DFT results

We ran MPB, on r2SCAN with the gap of HSE06 on chalcopyrite As2BeGe (remark: the shortest wavelength that was tried) and found that its short-wavelength limit of anomalous group-velocity dispersion in a waveguide is 1063 nm.
We ran DFT-r2SCAN on HfNTi (01-11) (P3m1, trigonal) and found that its surface energy σ is 1.7 J/m².
We ran a photodiode's simulation (drift-diffusion, with HSE06's gap and carriers and r2SCAN+rVV10's spectrum) on germanium ditelluride (I-42d, tetragonal) (remark: for evenly absorbed light, since the calculation absorbs none) and found that its photodiode f_3dB is 4.60 GHz and its saturation current density J_sat is 951.2 A/cm².
When Ge2PdY (Immm, orthorhombic) is calculated with DFT-r2SCAN, the net magnetic moment μ is 0.0 Bohr magnetons per atom.
When tricalcium diborate (R-3c, rhombohedral) is calculated with DFT-r2SCAN, the maximum over directions of the r2SCAN lattice thermal conductivity (LTC) at 300 K is 2.12 W/mK.
When STeZn2 (I-42d, tetragonal) is calculated with r2SCAN+rVV10, the mean atomic volume is 23 Å³ per atom.
When SnSr2 (Pnma, orthorhombic) is calculated with r2SCAN+rVV10, the κ_lat along the a axis at 300 K from the phonon Boltzmann equation in r2SCAN is 1.13 W/mK, the phonon thermal conductivity along b at 300 K from r²SCAN Boltzmann transport calculations is 1.21 W/mK, the lattice thermal conductivity along the c axis at 300 K (BTE, r2SCAN) is 1.18 W/mK, the phonon mean free path at 50% cumulative lattice thermal conductivity at 300 K (BTE, r2SCAN) is 12.0 nm, the mean κ_lat at 300 K with no phonon–isotope scattering (r2SCAN phonon BTE) is 1.18 W/mK and the four-phonon scattering fraction for heat-carrying modes at 300 K from the Boltzmann transport equation with r2SCAN is 8.2 %.
When Ru2Al3 (P-3m1) is calculated with DFT-r2SCAN, the mean atomic volume is 15 Å³ per atom.
We ran DFT-r2SCAN on AuF5Mg (P-1, triclinic) and found that its formation enthalpy is -2.3 eV/atom.
When MoS3Ti (P2_1/m, monoclinic) is calculated with DFT-r2SCAN, the density is 4.70 g/cm³, the energy above the convex hull of competing phases is 30 meV per atom, the E_coh per atom is 5.07 eV/atom and the DOS at the Fermi level is 0.35 per eV per atom.
We ran DFT-r2SCAN on Zr4SiC3 (Cmcm) and found that its formation enthalpy is -0.9 eV/atom.
When AlZn3Zr2 (R-3m, rhombohedral) is calculated with DFT-r2SCAN, the net magnetic moment μ is 0.0 Bohr magnetons per atom.
We ran Meep, on r2SCAN on Pt3Sc2Si2 (Pbam, orthorhombic) (gap: HSE06) and found that its reticle-induced offset in best focus between two pitches is 7.0 nm and its contrast for dense lines and spaces on the mask is 95.4 %.
When Ba3Sn2 (P4_32_12, tetragonal) is calculated with DFT-r2SCAN, the max. principal κL (300 K, BTE, r2SCAN) is 0.72 W/mK and the r2SCAN lattice thermal conductivity for 50 nm grains normalized to the bulk value at 300 K is 72.7 %.
When AsHgInSe (R3m, rhombohedral) is calculated with Boltzmann equation in r2SCAN, the coherence fraction κC/(κP + κC) at 300 K from r2SCAN BTE calculations is 3.63 % and the r2SCAN BTE mode-averaged phonon linewidth normalized by frequency at 300 K is 4.54 %.
We ran Boltzmann equation in r2SCAN on GeN4SnZn2 (Pc, monoclinic) (temperature: 300) and found that its r2SCAN direction-averaged lattice thermal conductivity κL at 300 K is 43.55 W/mK, its lattice thermal conductivity along the least conductive direction at 300 K (BTE, r2SCAN) is 41.08 W/mK, its κL anisotropy (max/min) at 300 K from the r²SCAN phonon BTE is 1.16, its r2SCAN BTE mode-averaged phonon linewidth normalized by frequency at 300 K is 0.69 % and its coherence fraction κC/(κP + κC) at 300 K from r2SCAN BTE calculations is 0.39 %.
We ran Boltzmann equation in r2SCAN+rVV10, with S's mass set to 79 on Ga2GeS (I-42d) (temperature: 300, mass of: S, mass: 79.0) and found that its r2SCAN Boltzmann-transport lattice thermal conductivity κ_lat at 300 K, averaged over x, y and z, with the mass of one element artificially changed is 10.42 W/mK, its maximum directional κL at 300 K from the r2SCAN phonon Boltzmann transport equation with one element's mass modified is 10.60 W/mK, its minimum over directions of the lattice thermal conductivity κl at 300 K from r2SCAN Boltzmann transport with mass substitution on one element is 10.07 W/mK, its ratio of maximum to minimum directional lattice thermal conductivity at 300 K from the Boltzmann transport equation with r2SCAN and an altered atomic mass for one element is 1.05, its isotopically pure average lattice thermal conductivity at 300 K (r2SCAN, BTE, one element's mass changed) is 10.61 W/mK and its average phonon linewidth-to-frequency ratio at 300 K from the r2SCAN Boltzmann transport equation with the mass of one element modified is 1.30 %.
When Lu7Ni2Te2 (Imm2) is calculated with r2SCAN+rVV10, the mean atomic volume is 24 Å³ per atom. Measurements on Lu7Ni2Te2 (Imm2) find a volume of 24.54 Å³/atom (diffraction).
We ran BSE on r2SCAN on B3F3Li2O4 (P2_12_12_1, orthorhombic) and found that its F K-edge linear dichroism is 2.08 Mb and its redshift of the first fluorine K-edge peak from the conduction band onset by the Bethe-Salpeter equation is -0.6 eV.
When MoTe2 (P21/m) is calculated with vdW-DF3-opt2, the formation enthalpy is -0.2 eV/atom. Measurements on it find a formation enthalpy of -84 kJ/mol (powder, 298.15 K, quoted from O'Hare and Hope).
When copper zinc tin sulfide (I-4, tetragonal) is calculated with DFT-r2SCAN, the shear modulus of elasticity is 32 GPa and the modulus of elasticity in tension is 85 GPa.
We ran HSE06, with r2SCAN's spin-orbit correction on CaGa2S4 (Cccm) and found that its calculated energy gap of the photodiode's absorbing layer is 3.75 eV.
When BaMn2O8P2 (R-3, rhombohedral) is calculated with r2SCAN+U (remark: without scattering by spins), the BTE-calculated LTC along the a axis at 300 K using r2SCAN+U is 2.69 W/mK, the r2SCAN+U phonon thermal conductivity in the b direction at 300 K from the Boltzmann transport equation is 2.69 W/mK, the r²SCAN+U Boltzmann transport lattice thermal conductivity κ_lat along [001] at 300 K is 1.45 W/mK, the maximum directional κL at 300 K from the r2SCAN+U phonon Boltzmann transport equation is 2.69 W/mK and the directionally averaged isotopically pure lattice thermal conductivity κ_lat at 300 K from the Boltzmann transport equation with r²SCAN+U is 2.28 W/mK.
When Cd23Th6 (Fm-3m, cubic) is calculated with DFT-r2SCAN, the shear modulus of elasticity is 33 GPa and the modulus of elasticity in tension is 86 GPa.